| Formula | Space group | Case | Functional | Remark | Computed min. direct gap [eV] | measured |
|---|---|---|---|---|---|---|
| Al2PSb | P3m1 | (11-20) surface plane, slab thickness = 6.1 Å | HSE06@PBE | - | 1.414 | - |
| Ga3TlGe4Te4 | Cm | two-dimensional (2D) nanosheet, layer count 1 | PBE0+D3(BJ) | - | 1.784 | - |
| BaMgC2O6 | R-3m | (11-20) surface, 5.1 Å film | PBE+D3(BJ) | - | 3.931 | - |
| AlInAsSb | P3m1 | (11-20) surface plane, slab thickness = 8.6 Å | PBEsol | - | 1.161 | - |
| W3S4Se2 | Cm | sheet, 1 layer | PBE+D3(BJ) | - | 1.848 | - |
| Mo2S2SeTe | Pm | two-dimensional (2D) nanosheet, 2-layer | HSE06@PBE | - | 1.483 | - |
| PbBr2 | P42/mnm | - | HSE06@PBE | doubtful: the step to a band edge, which was taken from another method's bands, may not hold here | 3.300 | PbBr2 (Pnma): band gap = 4.1 eV (8 K, two-photon excitation spectroscopy) |
| 4H-PbI2 | P63mc | two-dimensional (2D) nanosheet, 3-layer | r²SCAN+rVV10 | - | 2.724 | PbI2 (P63mc): optical gap = 2.58 eV (nanostructure, 3 layers, 3 nm, 4 K, exciton photoluminescence peak wavelength) |
| clinoenstatite-type MgGeO3 | - | (001) surface plane, slab thickness = 5.1 Å | HSE06@PBE | - | 4.545 | bulk MgGeO3 (Pbca): optical gap = 5.68 eV (polycrystal, 295 K, diffuse reflectance) |
| ZrNBr | Pmmn | - | HSE06@PBE | - | 3.118 | - |
| rocksalt ZnO | Fm-3m | - | LDA | - | 2.316 | ZnO (P63mc): band gap = 3.3 eV (298 K) |
| NaCl-type NaH | - | - | PBE0@PBE | - | 6.452 | - |